First-principles data

We ran hybrid DFT (HSE06) on the (10-10) facet of MgYAl [P63/mmc] (8.7 Å film) (remark: doubtful: it includes the strain energy of another functional's geometry) and found that its surface energy σ is 1.51 J m⁻². We ran DFT (r2SCAN) on a neutral Te vacancy in Hf6PtTe2 [P31m] (27-atom cell) and found that its N(E) within ~0.4 eV of E_F is 0.671 states/eV per atom. When neutral interstitial H (H_{i}) in V2TaNb2C5 [C2/m] (30-atom cell, from the pure elements) is calculated with hybrid DFT (HSE06) (remark: doubtful: it includes the strain energy of another functional's geometry), the ΔE_f is 1.68 eV. We ran hybrid DFT (HSE06) on Ga8S8Te3Se [Pmm2] and found that its cell volume per atom is 26.0 A^3/atom. We ran AM05 on the (10-11) facet of PdNi2Sn4 [R-3m] (10.6 Å film) (remark: doubtful: it includes the strain energy of another functional's geometry) and found that its surface energy σ is 1.07 J m⁻². When a sheet of MgWO4 [C2/c] (2 layers) is calculated with r²SCAN+D3(BJ), the energy of cleavage is 0.45 J m⁻². When the (100) facet of Pb4CdS5 [I4/m] (9.2 Å film) is calculated with DFT (PBEsol), the computed minimum direct energy gap is 1.367 eV. When the (100) facet of IrPt4Pd3 [I4/mmm] (9.7 Å film) is calculated with PET-OMat-S (machine-learned potential), the surface energy σ is 1.88 J m⁻². When CsKSiH6 [F-43m] is calculated with hybrid DFT (HSE06), the unit-cell parameter a is 8.255 Å, the ρ_calc is 2.434 g/cc, the mean nearest-neighbour (NN) spacing is 1.907 Å and the minimum atomic pair distance r_min is 1.608 Å. We ran DFT (LDA) on the (11-20) facet of Ba2Rh [P-3m1] (11.1 Å film) and found that its surface energy σ is 0.59 J m⁻². When the (11-20) facet of CsPtF6 [R-3m] (12.0 Å film) is calculated with vdW-DF3-opt2, the N(E) within ~0.2 eV of E_F is 1.725 states/eV per atom. When Ag4TeSeS4 [Cm] is calculated with PET-OMat-S (machine-learned potential), the cell volume per atom is 20.3 A^3/atom. We ran TM on a neutral S monovacancy (VS) (next to 1 Pt and 2 Sn) in a sheet of TaSnPtS6 (27-atom cell) (remark: doubtful) and found that its workfunction is 5.25 eV. When BaSbAsO6 [P312] is calculated with DFT (PBEsol), the K_0 is 103 GPa. We ran r²SCAN-L on a neutral Pt monovacancy (VPt) (next to 1 Hf and 11 Pt) in HfPt8 [I4/mmm] (27-atom cell) and found that its N(E) within ~0.4 eV of E_F is 0.837 states/eV per atom. When Cd4ZnS3Se2 [Cm] is calculated with HSE03, the computed E_gap is 1.64 eV. We ran r²SCAN+rVV10 on the (100) facet of Ru2NiCuAl4 [I4mm] (6.0 Å film) and found that its N(E) within ~0.2 eV of E_F is 0.605 states/eV per atom. When the (11-20) facet of BaSrPtGe [R3m] (6.6 Å film) is calculated with r²SCAN+SOC, the computed E_gap is 0.00 eV. We ran rev-vdW-DF2 on In substituting for Ga in Zr3Ru4Ga [R-3m] (1 in 4) (remark: doubtful: it includes the strain energy of another functional's geometry) and found that its ΔE_sub is 0.55 eV. When GdPdSn [P-62m] is calculated with DFT (PBEsol), the unit-cell parameter a is 7.460 Å, the unit-cell edge length c is 4.007 Å, the ρ_calc is 9.864 g/cc, the mean nearest-neighbour (NN) spacing is 2.862 Å and the avg. distance from Sn to its 4 NNs is 2.794 Å. When the (10-10) facet of Ca4Pt3Ag [R-3m] (7.1 Å film) is calculated with DFT (r2SCAN), the workfunction is 3.04 eV. We ran DFT (PBEsol) on CaCu3Ge4O12 [Im-3] and found that its ΔH_f is -1.51 eV per atom. When the (010) facet of Ga4NP2As [Cm] (9.3 Å film) is calculated with DFT (LDA), the computed E_gap is 0.91 eV. We ran LAK on a neutral Sb monovacancy (VSb) in Al7P4Sb3 [R3] (42-atom cell, from the pure elements) (remark: doubtful: it includes the strain energy of another functional's geometry) and found that its ΔE_f is 3.67 eV. We ran WC on Sb substituting for Sn (SbSn) (6-fold site) in a sheet of Sn2O3 (1 in 12) and found that its net spin magnetization integrated over the cell is 0.999 Bohr magnetons and its max. atomic spin moment m_s is 0.190 Bohr magnetons. We ran SevenNet-l3i5 (machine-learned potential) on Ta substituting for Ti (TaTi) in MgTiIrGa [F-43m] (1 in 16) and found that its ΔE_sub is 0.72 eV. When the (001) facet of Ti3MoRh [Cmcm] (4.4 Å film) is calculated with vdW-DF-C09, the computed E_gap is 0.00 eV. We ran r²SCAN+rVV10 on Ba2HfSe4 [P21/m] and found that its computed largest spacing between adjacent energy levels near the Fermi level is 2.430 eV and its computed HOMO-LUMO energy gap ΔE_HL is 2.430 eV. When AgHgSI [Pmma] is calculated with BEEF-vdW, the cell volume per atom is 32.0 A^3/atom. When it is measured, the volume is 29.06 Å³/atom (diffraction). When Bi substituting for Sn (BiSn) (11-fold site) in Sc2Rh3Sn2 [R3m] (1 in 8) is calculated with WC, the N(E) within ~0.4 eV of E_F is 0.372 states/eV per atom. When a (110) surface slab of TaOsSb (about 13 Å thick (on the ordered crystal's own axes)) is calculated with hybrid DFT (HSE06), the computed minimum direct energy gap is 0.572 eV. We ran hybrid DFT (HSE06) on the (100) facet of CaZn2Si2 [I4/mmm] (4.2 Å film) (remark: doubtful) and found that its N(E) within ~0.2 eV of E_F is 0.220 states/eV per atom.